DFT results

Task: estimate the rev-vdW-DF2 result for a 2D form of α-SnSe [Pnma] (3 ML).
Answer: computed E$_{g}$ 0.77 eV
Measurements on SnSe (alpha phase monolayer, staggered black-phosphorus type, Pnma) find a band gap of 2.12 eV (monolayer, film, 4.2 K, scanning tunneling spectroscopy).

Task: estimate the DFT (PBE) result for a (11$\bar{2}$0) slab of HfWN$_{2}$ [P$\bar{6}$m2] (film 8.9 angstroms in thickness).
Answer: computed E$_{g}$ 0.00 eV